Crystal & Symmetry & System & Functional & Remark & Result & observed \\
\hline
KAg2SbS4 & I-42m & - & hybrid DFT (HSE06) & - & computed minimum direct band gap 2.37 eV & - \\
eta-AuSn4 & Ccce, No. 68 & - & r2SCAN+rVV10 & - & volume per atom 25.0 Å3/atom & AuSn4 (Aea2): volume = 24.84 Å³/atom (diffraction) \\
xenotime thulium phosphate & - & - & r2SCAN, Reuss's bound at 300 K & - & bulk elastic modulus 153 GPa & bulk modulus = 135 GPa (zircon, high-pressure powder XRD) \\
TbB4 (terbium tetraboride) & P4/mbm, No. 127 & - & rVV10 & - & isotropic shear modulus 143 GPa; orientation-averaged Young's modulus 339 GPa; isotropic Poisson's ratio 0.185; second-order elastic constant C11 439 GPa; second-order elastic constant C12 78.3 GPa; second-order elastic constant C13 39.4 GPa & - \\
1T-zirconium disulfide & - & - & PBE+D3 & - & computed band-gap energy 0.66 eV & band gap = 1.68 eV (C6, indirect) \\
rutile chromium dioxide & P42/mnm, No. 136 & - & rVV10 & - & formation enthalpy -2.12 eV atom⁻¹ & formation enthalpy = -598 kJ/mol, or -2.07 eV/atom (298 K) \\
Nb3Au & Pm-3n, No. 223 & - & revPBE+D3 & - & lattice parameter along the a axis 5.140 Å & a = 5.211 Å (W3O type (cP8), polycrystal, X-ray diffraction) \\
rock-salt magnesium sulfide & Fm-3m, No. 225 & based on the r2SCAN crystal structure & r2SCAN with independent particles and r2SCAN's gap, at 589 nm & - & index of refraction 2.35; birefringence magnitude 0.000 & refractive index = 2.272 (halite type, at 589 nm) \\
zinc-blende CuCl & F-43m & - & r2SCAN0 & - & high-frequency dielectric constant ε∞ 3.55 & electronic permittivity = 3.57 (zincblende) \\
LiYF4 (YLF) & I41/a, No. 88 & - & SCAN & without LO-TO splitting & highest optical phonon frequency at Γ 455 1/cm & highest zone-centre phonon = 447 cm⁻¹ (Raman) \\
rock-salt palladium hydride & - & - & revPBE+D3 & - & second-order elastic constant C33 246 GPa; second-order elastic constant C44 73.0 GPa; second-order elastic constant C66 73.0 GPa & - \\
MnPt (platinum manganese) & P4/mmm, No. 123 & - & revPBE+D3 & - & formation enthalpy -0.46 eV atom⁻¹ & - \\
sphalerite-type cadmium telluride & - & - & rVV10 & - & volume per atom 36.4 Å3/atom & volume = 34.01 Å³/atom (diffraction) \\
HgCdSBr & Cmmm, No. 65 & - & DFT (r2SCAN) & - & volume per atom 27.8 Å3/atom & - \\
211 MAX phase Nb2AlC & - & - & SCAN & - & isotropic shear modulus 120 GPa; orientation-averaged Young's modulus 296 GPa; isotropic Poisson's ratio 0.237; second-order elastic constant C11 332 GPa; second-order elastic constant C12 109 GPa; second-order elastic constant C13 124 GPa & shear modulus = 117 GPa (polycrystal, ultrasonic speeds of sound), Young's modulus = 286 GPa, Poisson's ratio = 0.21 \\
scheelite-type strontium molybdate & - & - & LAK & - & volume per atom 14.9 Å3/atom & volume = 14.71 Å³/atom (diffraction) \\
L12 LaPd3 & Pm-3m, No. 221 & - & revPBE+D3 & - & formation enthalpy -0.79 eV atom⁻¹ & - \\
BaZnF4 (barium zinc fluoride) & Cmc21, No. 36 & - & DFT (PBEsol) & of the electrons alone, at long wavelengths & index of refraction 1.60; birefringence magnitude 0.0392 & refractive index = 1.5214 (at 589 nm, greatest principal value) \\
double hexagonal close-packed lanthanum & - & - & r2SCANh & - & net spin moment 0.00 Bohr magnetons per atom & - \\
α-SnSe & Pnma & - & vdW-DF2 & - & isotropic shear modulus 8.66 GPa; orientation-averaged Young's modulus 22.3 GPa; isotropic Poisson's ratio 0.289; second-order elastic constant C11 27.3 GPa; second-order elastic constant C12 6.0 GPa; second-order elastic constant C13 8.4 GPa & shear modulus = 16 GPa (α), Young's modulus = 26.4 GPa (ultrasonic pulse echo), Poisson's ratio = 0.22 (α) \\
trirutile zinc tantalate & - & - & HSEsol & - & formation enthalpy -2.71 eV atom⁻¹ & - \\
MgCu2-type ZrFe2 & - & - & optB88-vdW & - & second-order elastic constant C33 220 GPa; second-order elastic constant C44 74.5 GPa; second-order elastic constant C66 74.5 GPa & - \\
hematite (ferric oxide) & - & - & RPBE & - & second-order elastic constant C33 245 GPa; second-order elastic constant C44 53.4 GPa; second-order elastic constant C66 69.1 GPa & C33 = 299.2 GPa (single crystal, 298 K, ultrasonic), C44 = 85.3 GPa, C66 = 93.5 GPa (hematite, single crystal) \\
SrMg3SiN4 & I41/a & on the r2SCAN structure & HLE17 & - & computed band-gap energy 3.16 eV & band gap = 3.9 eV (approximate) \\
rhombohedral perovskite lanthanum aluminate & - & - & DFT (LDA) & - & computed minimum direct band gap 3.90 eV & band gap = 5.6 eV (perovskite) \\
Rb2CuCl4 & Cmce & - & DFT (PBE) & - & isotropic shear modulus 6.96 GPa; orientation-averaged Young's modulus 17.8 GPa; isotropic Poisson's ratio 0.276; second-order elastic constant C11 33.7 GPa; second-order elastic constant C12 9.1 GPa; second-order elastic constant C13 9.2 GPa & - \\
D022 tantalum trialuminide & - & - & r2SCAN0 & - & volume per atom 15.5 Å3/atom & volume = 15.75 Å³/atom (293 K, diffraction) \\
rock-salt cesium fluoride & - & based on the r2SCAN crystal structure & hybrid DFT (HSE06) & - & computed band-gap energy 7.26 eV & band gap = 10.0 eV \\
LiN3 & C2/m & - & revPBE & - & volume per atom 12.3 Å3/atom & - \\
CsGdCdSe3 & Cmcm, No. 63 & - & B3LYP & - & computed band-gap energy 3.29 eV & band gap = 2.54 eV (single crystal, (001) face) \\
Pr2Te4O11 & C2/c, No. 15 & - & optB88-vdW & - & volume per atom 15.7 Å3/atom & volume = 14.89 Å³/atom (diffraction) \\
Ba2BiInS5 & Cmc21 & - & HSE06, corrected for spin-orbit coupling & - & computed minimum direct band gap 2.50 eV & - \\